Calculated properties

Formula & Symmetry & Case & Functional & Remark & Result & observed \\
\hline
Ce$_2$CoIr$_3$B$_4$C$_2$ & C222 & - & r²SCAN & - & lattice constant a 5.354 Å; lattice constant b 10.29 Å; lattice constant c 5.357 Å; density 11.06 g/cm³; mean distance to the nearest neighbour 1.922 Å & - \\
Pb4CdSe3Te2 & R-3m & - & GGA-PBEsol & - & volume 28.9 Å³/atom & - \\
Ca2PdCuP2 & P-6m2 & - & HSE & - & theoretical band gap 0.00 eV & - \\
ScAu2Ga7 & I4/mmm & - & AM05 & - & density of states within about 0.2 eV of the Fermi level 0.323 states/eV per atom & - \\
Ti$_4$VGa$_3$ & I4/mmm & - & optB88-vdW & doubtful: it includes the strain energy of another functional's geometry & energy of formation -0.38 eV/atom & - \\
K$_3$Cd$_2$F$_7$ & I4/mmm & lattice parameters set to K$_3$Zn$_2$F$_7$ values & GGA-PBEsol & - & onset of strong absorption (10 per μm) 5.940 eV; reflectance at 589 nm 4.786 %; refractive index at 589 nm 1.560; extinction coefficient at 589 nm 0.000; refractive index at 193 nm 1.796; extinction coefficient at 193 nm 0.288 & - \\
Zn$_2$Sn$_2$BiAsSb$_2$ & P1 & -1.2% uniaxial strain parallel to [001] & r²SCAN & doubtful: the gap is so narrow that the bands may be crossed or inverted & theoretical smallest direct gap 0.128 eV & - \\
Ag$_5$Au$_2$ & I4/mmm & -2% biaxial strain parallel to (100) & r²SCAN & - & lattice constant c 28.63 Å; density 13.02 g/cm³; mean distance to the nearest neighbour 2.825 Å; shortest distance from Au to its first shell of neighbours 2.825 Å; longest distance from Au to its first shell of neighbours 2.943 Å; strain normal to the (100) plane 2.128 % & - \\
MnRhCoGe & F$\bar{4}$3m & - & GGA-PBEsol & - & elastic constant C12 186.0 GPa; elastic constant C44 110.2 GPa; largest spin moment on one atom 3.342 μB; Poisson's ratio (Hill average) 0.337; longitudinal speed of sound in a polycrystal 5.823 km/s; transverse speed of sound in a polycrystal 2.887 km/s & - \\
Mo$_2$WSi$_3$C$_6$ & P3m1 & - & PET-OMat-S (machine-learned potential) & - & elastic constant C44 37.83 GPa; Poisson's ratio (Hill average) 0.355; longitudinal speed of sound in a polycrystal 6.930 km/s; transverse speed of sound in a polycrystal 3.283 km/s; elastic Debye temperature 485.8 K & - \\
Ba$_2$N$_6$BrF & Pm & - & PET-MAD-S 1.6 (machine-learned potential) & without LO-TO splitting & top optical phonon 2149 cm-1 & - \\
Al$_2$Cu & I4/mmm & - & r²SCAN & - & density of states within about 0.2 eV of the Fermi level 0.329 states/eV per atom; mean Fermi velocity 11.71 10⁵ m/s; shear modulus (Hill average) 29.81 GPa; Young's modulus (Hill average) 82.08 GPa; energy relative to the I4/mcm structure 68.55 meV/atom; Poisson's ratio (Hill average) 0.377 & Al2Cu (I4/mcm): shear modulus = 41.4 GPa (4.2 K, ultrasonic pulse-echo), Poisson's ratio = 0.34; Al2Cu (body-centred tetragonal, I4/mcm): Young's modulus = 105 GPa \\